| crystal | space group | system | functional | remark | result | expt. |
|---|---|---|---|---|---|---|
| (01-12)-oriented Sc2C surface | P-3m1 | - | r²SCAN | - | E_vac − E_F 3.13 eV | - |
| Hf3GeO8 | I-42m | - | r²SCAN | - | high-frequency dielectric constant 4.52; lowest optical phonon frequency at Γ 89 cm-1; maximum zone-center phonon frequency with LO-TO splitting 795 cm-1; average polar-mode frequency ⟨ω⟩ 168 cm-1; smallest principal static dielectric constant 15.0 | - |
| Heusler Rh2MnSn | Fm-3m | - | r²SCAN | - | maximum on-site magnetic moment 4.02 μB; saturation magnetisation μ_0M_s 0.96 T; magnitude of the spin polarisation P at the Fermi energy 65 %; ferromagnetic stabilization energy relative to the lowest competing magnetic order 135 meV per magnetic atom | saturation moment per atom = 0.775 μB (Heusler, 5 K) |
| InAlSb2 | P-4m2 | - | r2SCAN+rVV10 with independent particles and HSE06's gap, at long wavelengths | - | IPA birefringence Δn(0) in the static limit 0.005; long-wavelength refractive index (IPA) 3.39 | - |
| MnZr2Se4 | C2/m | - | Boltzmann equation in r2SCAN | without scattering by electrons or spins; metallic, and in good metals electrons carry most of the heat; the lattice part leaves out scattering by electrons, so may be too high | r2SCAN Boltzmann-transport lattice thermal conductivity anisotropy (highest/lowest direction) at 300 K 1.59; r2SCAN BTE phonon thermal conductivity κ_ph in the direction of poorest heat conduction at 300 K 2.25 W m-1 K-1; Tr(κ_L)/3 (r2SCAN, T = 300 K) 2.76 W m-1 K-1 | - |
| BaSe2S | P21 | temperature: 300 | Boltzmann equation in r2SCAN | - | average lattice thermal conductivity at 300 K from the Boltzmann transport equation with r2SCAN 1.28 W m-1 K-1; r2SCAN BTE phonon thermal conductivity κ_ph in the direction of poorest heat conduction at 300 K 1.21 W m-1 K-1; r2SCAN Boltzmann-transport lattice thermal conductivity anisotropy (highest/lowest direction) at 300 K 1.09; mean relative phonon linewidth at 300 K (BTE, r2SCAN) 3.36 %; wave-like tunneling fraction of the lattice thermal conductivity at 300 K from the Boltzmann transport equation with r2SCAN 7.18 % | - |
| NaNb2O4 | Imm2 | - | r²SCAN | the magnetic order is undecided | maximum on-site magnetic moment 0.06 μB; saturation magnetisation μ_0M_s 0.04 T; magnitude of the spin polarisation P at the Fermi energy 71 % | - |
| (121)-oriented olivine-type Ca2GeS4 surface | - | - | r²SCAN | - | ionization energy 5.61 eV | - |
| NbVP | Pnma | (101) surface | r²SCAN | - | surface energy γ 2.30 J m-2 | - |
| Ti5N4 | C2/m | - | r²SCAN | - | magnetization M 0.00 μ_B/atom | - |
| (101)-oriented Nb8Fe surface | Fmmm | treated as non-magnetic | r²SCAN | - | surface energy γ 2.52 J m-2 | - |
| Dy4Hg5Zn2 | P2/m | - | r2SCAN+rVV10 | - | atomic volume 23.2 Å^3/atom | - |
| NaCaAsO4 | Pnma | - | Boltzmann equation in r2SCAN | - | wave-like tunneling fraction of the lattice thermal conductivity at 300 K from the Boltzmann transport equation with r2SCAN 10.06 %; r2SCAN Boltzmann-transport lattice thermal conductivity anisotropy (highest/lowest direction) at 300 K 1.33; lattice thermal conductivity along the least conductive direction at 300 K (r2SCAN) 3.12 W m-1 K-1; mean relative phonon linewidth at 300 K (BTE, r2SCAN) 2.65 %; average lattice thermal conductivity at 300 K from the Boltzmann transport equation with r2SCAN 3.70 W m-1 K-1 | - |
| AgO | P21/c | (110) surface | r²SCAN | - | surface energy γ 0.98 J m-2 | - |
| chalcopyrite CuAlTe2 | - | - | HSEsol | - | calculated min. direct gap 2.23 eV; calculated E_gap with SO coupling 2.02 eV; density 5.36 g/cc; signed distance to the hull of all other phases (positive above) -70 meV/atom | band gap = 2.06 eV, band gap = 2.06 eV, density = 5.5 g/cm³ (chalcopyrite) |
| rhombohedral BiFeO3 | - | - | HSE06, on the structure from r2SCAN+U+rVV10 | - | high-frequency dielectric constant 6.43 | - |
| Cd3CrO6 | P-1 | - | AMSET (on r2SCAN's bands) | - | electron drift mobility in the photodiode 2.2 cm²/(V s); μ_h (photodiode) 2.6 cm²/(V s) | - |
| HgIn4Te3 | P2/c | - | r²SCAN | - | atomic volume 30.1 Å^3/atom | - |
| SiPN3 | Pmn21 | - | r²SCAN | - | heat of formation -0.76 eV/atom | - |
| BaSrPb2O6 | Pmc21 | - | DD-RSH-CAM with spin-orbit coupling | - | calculated smallest vertical gap relative to the band gap E_g, both from DD-RSH-CAM 0.00 eV | - |
| Ba3Ti3O6(BO3)2 | P-62m | - | HSE | - | calculated energy band gap 3.73 eV | - |
| KBaGa | Cmcm | - | r²SCAN | - | density 2.69 g/cc; signed distance to the hull of all other phases (positive above) 51 meV/atom; E_coh 2.18 eV/atom; electronic DOS g(E_F) 0.63 per eV per atom | - |
| (100)-oriented MgIn2S4 surface | Fd-3m | - | r2SCAN+rVV10 | - | surface energy γ 0.63 J m-2 | - |
| YMgNi4 | F-43m | - | r²SCAN | - | shear modulus μ 63 GPa; Young modulus 163 GPa | - |
| B1 MgSe | - | - | r2SCAN+rVV10 | - | aa component of the lattice thermal conductivity tensor at 300 K (BTE with r2SCAN force constants) 12.15 W m-1 K-1; b-axis lattice thermal conductivity at 300 K from the Boltzmann transport equation with r2SCAN 12.15 W m-1 K-1; c-axis lattice thermal conductivity at 300 K from the Boltzmann transport equation with r2SCAN 12.15 W m-1 K-1; phonon mean-free-path at a normalised accumulated thermal conductivity of 0.5 at 300 K (Peierls–Boltzmann equation, r²SCAN) 105.4 nm; r2SCAN-BTE orientationally averaged lattice thermal conductivity at 300 K in the isotopically pure limit 12.58 W m-1 K-1; 4ph scattering rate Γ_4ph normalised by the total rate for heat-carrying modes at 300 K (BTE with r2SCAN force constants) 19.4 % | - |
| Mg2GeO4 | Fd-3m | - | r2SCAN+rVV10 | - | magnetization M 0.00 μ_B/atom | - |
| anti-Ruddlesden–Popper Ca4Bi2O | - | - | Meep, on r2SCAN+rVV10 with the gap of HSE06 | - | wire grid polarizer contrast ratio at 193 nm 14.7 dB; wire-grid polarizer transmittance at 193 nm 27 % | - |
| AuTl2Bi | Cmcm | - | r2SCAN+rVV10 | - | shear modulus μ 7 GPa; Young modulus 19 GPa | - |
| Hf4Zr4N5 | Pmm2 | - | r2SCAN with spin-orbit coupling | - | average band spin splitting at the Fermi energy calculated with r2SCAN 24 meV | - |
| melilite-type Sr2CoGe2O7 | - | - | r2SCAN+U | - | lowest optical phonon frequency at Γ 61 cm-1 | - |
| Mn5Co | Cmmm | - | r²SCAN | - | shear modulus μ 63 GPa; Young modulus 155 GPa | - |
| TiFeCo2 | Fm-3m | - | r²SCAN | - | magnetization M 1.43 μ_B/atom | - |